Calculated properties

orthorhombic HfSnO4 (hafnium tin oxide) (#65), (100) plane strained biaxially by -0.8%; PBE; unit-cell parameter a: 6.870 angstrom; unit cell dimension b: 6.842 angstrom; length of lattice vector c: 3.197 angstrom; theoretical density: 7.983 g/cm³; average nearest-neighbor distance: 2.082 angstrom; shortest Sn–X distance (X in the first shell): 2.083 angstrom
rhombohedral LiFeMn2O6 (lithium iron manganese oxide) (#146); SevenNet-l3i5 (machine-learned potential); lowest zone-centre optic mode frequency (negative when imaginary): 207.5 1/cm
rhombohedral Mg4PbSi (magnesium lead silicide) (#160); PBEsol; atomic volume: 23.3 Å3/atom
Fe2SnGe (P-6m2); PBEsol; unit-cell parameter a: 4.981 angstrom; length of lattice vector c: 8.697 angstrom; theoretical density: 8.079 g/cm³; average nearest-neighbor distance: 2.509 angstrom
LiSbF6 (R-3); PBE+D3; calculated energy gap: 5.13 eV
cubic Ag2O (Pn-3m), at 2 GPa; r2SCAN; atomic volume: 17.5 Å3/atom; vs experimental value: Ag2O (Pn-3m) at ambient pressure: volume = 17.98 Å³/atom (diffraction)
cubic cesium cadmium triiodide (#221); MS2; atomic volume: 42.3 Å3/atom
rhombohedral MnTi2SnO6 (manganese titanium tin oxide) (#146), ε_biax = +1.5% in the (0001) plane, all other strains zero; PBEsol; orientationally averaged effective hole mass (harmonic average): 2.618 m_e; largest local spin magnetic moment μ_spin: 4.357 μB; total energy per atom referenced to zero strain: 5.887 meV per atom; average of the two in-plane principal stresses (tension taken as positive): 5.732 GPa
tetragonal VMnN (vanadium manganese nitride) (#119); r2SCAN (remark: doubtful); net magnetic moment μ: 0.45 μ_B/atom
monoclinic Ga2AlBAs4 (#6), under 6 GPa; HSE06@PBE; calculated lowest direct bandgap: 1.292 eV
hexagonal Ca3TaCAs2 (#187); rSCAN; density of states within about 0.2 eV of the Fermi energy: 0.525 states/eV per atom
rhombohedral TaSSe (#160); PBE+D3(BJ); density of states within about 0.2 eV of the Fermi energy: 0.784 states/eV per atom; Fermi-surface average of v_F: 2.581 10⁵ m/s
orthorhombic WTiO4 (tungsten titanium oxide) (#65), -1.2% uniaxial strain parallel to [001]; PBE; longest O bond length in the first coordination shell: 2.032 angstrom; average transverse strain: 0.356 %
alpha-quartz silica; LDA; atomic volume: 11.4 Å3/atom; vs experimental value: volume = 12.57 Å³/atom (diffraction)
cubic CaLaTa2O6 (calcium lanthanum tantalum oxide) (#225); BLYP (remark: doubtful: it includes the strain energy of another functional's geometry); heat of formation: -3.05 eV/atom
alpha-quartz beryllium fluoride; PBEsol; electron effective mass m*: 0.66 m_e